{"formula": "CuAu-ordered GaAs0.5Sb0.5", "sg": "P-4m2, no. 115", "xc": "GGA-PBEsol", "volume per atom [Å^3/atom]": 26}
{"formula": "CuIn2", "sg": "P-3m1, no. 164", "xc": "PBE+D3(BJ)", "near-Fermi-level density of states (DOS, window half-width ≈ 0.2 eV) [states/eV per atom]": 0.334, "mean Fermi speed [10⁵ m/s]": 11.06}
{"formula": "sulphur", "sg": "P3221, no. 154", "measured": "S (Fddd): volume 26.15 Å³/atom (293 K, diffraction)", "xc": "PET-OMAD-S+D3(BJ) (machine-learned potential)", "volume per atom [Å^3/atom]": 21}
{"formula": "PdPtCl4", "sg": "Pc, no. 7", "xc": "GGA-PBEsol", "remark": "doubtful", "m_h* (harmonic average over directions) [m0]": 3.532}
{"formula": "ScMg2TaS6", "sg": "Fm-3m, no. 225", "xc": "GGA-PBEsol", "volume per atom [Å^3/atom]": 22}
{"formula": "tetragonal GeS2", "sg": "I-42d", "case": "-1.5% biaxial strain in the (110) plane", "measured": "unstrained GeS2 (I-42d): volume 22.88 Å³/atom (diffraction)", "xc": "LDA", "volume per atom [Å^3/atom]": 21}
{"formula": "ordered Cd0.25Zn0.75O", "sg": "P3m1, no. 156", "case": "+4.5% uniaxial deformation along [0001], cell otherwise fixed", "measured": "Cd0.25Zn0.75O (alloy, P63mc): band gap 2.46 eV (film, near-band-edge luminescence)", "xc": "HSE06@PBE", "calculated direct band gap [eV]": 1.596}
{"formula": "TaVS5", "sg": "I4mm, no. 107", "xc": "PET-MAD-S 1.6 (machine-learned potential)", "volume per atom [Å^3/atom]": 32}
{"formula": "orthorhombic lanthanum scandate", "sg": "Pnma, no. 62", "xc": "GGA-PBEsol", "remark": "without LO-TO splitting", "highest optical phonon frequency at Γ [1/cm]": 660}
{"formula": "FeRuCo2Ni2", "sg": "Pm, no. 6", "case": "uniaxial [010] strain of +2%", "xc": "GGA-PBE", "cell parameter a [angstrom]": 4.369, "b [angstrom]": 2.589, "lattice constant c [angstrom]": 6.192, "density ρ [g/cm3]": 9.300, "avg. NN distance r_NN [angstrom]": 2.508, "shortest Fe–neighbor distance in the first coordination shell [angstrom]": 2.536}
{"formula": "TaSi3CGe3", "sg": "Cm, no. 8", "xc": "GFN1-xTB (tight binding)", "volume per atom [Å^3/atom]": 19}
{"formula": "cubic rubidium fluorosilicate", "case": "uniaxial [001] strain of +1%", "xc": "r²SCAN", "remark": "doubtful", "m_h* (harmonic average over directions) [m0]": 8.901}
{"formula": "PbTi2SnO6", "sg": "P4/mmm", "xc": "PBE+rVV10L", "remark": "doubtful", "average electron effective mass [m0]": 0.66}
{"formula": "B2 rhodium aluminide", "xc": "GGA-PBE", "volume per atom [Å^3/atom]": 14}
{"formula": "stannous oxide", "case": "two-dimensional crystal, in-plane strain: +2.4%, biaxial", "xc": "r²SCAN", "E_vac − E_VBM [eV]": 5.7}
{"formula": "gahnite (zinc aluminate)", "case": "+2.4% equibiaxial strain in (001), other strain components zero", "xc": "LDA", "remark": "doubtful", "m_h* (harmonic average over directions) [m0]": 0.886}